DFT results

## Nb1 Se4 Tl3 in #217
DFT-PBE results
formation energy: -0.60 eV/atom

## Ge1 Na4 O3 in #9
DFT (r2SCAN) results
formation energy: -1.59 eV/atom

## UPd2Sn in I4/mmm
DFT (r2SCAN) results
crystal density: 11.77 g/cm3
E$_{hull}$ (compound itself excluded from the hull): 15 meV per atom
cohesive energy: 4.80 eV/atom
density of states at the Fermi level: 0.95 per eV per atom

## F7 K1 Sb2 in #12
DFT (r2SCAN) results
crystal density: 4.17 g/cm3
E$_{hull}$ (compound itself excluded from the hull): 57 meV per atom
cohesive energy: 3.81 eV/atom

## Li2Mn3Te4 in C2/m
r²SCAN+rVV10 results
net spin moment: 0.00 Bohr magnetons per atom

## Ga3 Hf1 in #221
DFT-PBE results
formation energy: -0.34 eV/atom
experiment: Ga3 Hf1 (I4/mmm): formation enthalpy -169.6 kJ/mol (298 K, direct synthesis calorimetry)

## Co2HfSi in Fm-3m, transition: Curie
PBE linear response, mean field results
mean-field Curie temperature from linear-response theory: 747 K

## Ca2 La2 O3 Te2 in #139
hybrid DFT (HSE06) results
calculated band gap: 2.88 eV

## C4 Si3 Zr1 in #156
DFT-PBE results
net spin moment: 0.00 Bohr magnetons per atom

## CaNi4CuSi3 in Cmcm
DFT (r2SCAN) results
crystal density: 5.65 g/cm3
E$_{hull}$ (compound itself excluded from the hull): 11 meV per atom
cohesive energy: 4.82 eV/atom
density of states at the Fermi level: 0.42 per eV per atom

## manganese(II) metavanadate in #5
DFT (r2SCAN) results
calculated minimum direct band gap: 1.84 eV
experiment: MnV2O6 (C2/m): smallest direct gap 1.44 eV (powder, diffuse reflectance)

## bismuth vanadium tetraoxide in #8
DFT-PBE results
crystal density: 4.37 g/cm3
E$_{hull}$ (compound itself excluded from the hull): 65 meV per atom
cohesive energy: 5.32 eV/atom
experiment: BiVO4 (pucherite, Pbcn): density 6.63 g/cm³ (calculated from unit cell, X-ray)

## CsVI3 in P63/mmc
PBE+U results
mean atomic volume: 42.3 Å^3/atom
experiment: volume 38.72 Å³/atom (diffraction)

## Ge6 Nd2 Pd1 in #38
DFT (r2SCAN) results
formation energy: -0.56 eV/atom

## Br3 Ga1 Li1 in #11
hybrid DFT (HSE06) results
calculated minimum direct band gap: 4.22 eV

## Pd3 Te4 in #166
vdW-DF-cx results
formation energy: -0.32 eV/atom

## (CH$_{5}$N)(S$_{6}$)$_{2}$ in #1
hybrid DFT (HSE06) results
calculated band gap: 2.77 eV

## Bi1 Cs1 Sr1 in #194
r²SCAN+rVV10 results
net spin moment: 0.00 Bohr magnetons per atom

## La1 Ni1 Zn2 in #63
DFT-PBE results
crystal density: 7.24 g/cm3
E$_{hull}$ (compound itself excluded from the hull): -35 meV per atom
cohesive energy: 3.21 eV/atom
density of states at the Fermi level: 0.50 per eV per atom

## BaAuTl in P-62m
DFT-PBE results
crystal density: 9.53 g/cm3
E$_{hull}$ (compound itself excluded from the hull): 20 meV per atom
cohesive energy: 2.87 eV/atom
density of states at the Fermi level: 0.70 per eV per atom

## Ag1 Cs2 F6 Sc1 in #123
hybrid DFT (HSE06) results
calculated band gap: 4.19 eV

## ZrRhP in F-43m
DFT (r2SCAN) results
net spin moment: 0.00 Bohr magnetons per atom

## Ge1 N2 Na2 in #122
hybrid DFT (HSE06) results
mean atomic volume: 12.5 Å^3/atom

## Be2 Mn4 Ni4 P1 in #129
r²SCAN+rVV10 results
crystal density: 6.80 g/cm3
E$_{hull}$ (compound itself excluded from the hull): 65 meV per atom
cohesive energy: 4.44 eV/atom
density of states at the Fermi level: 0.38 per eV per atom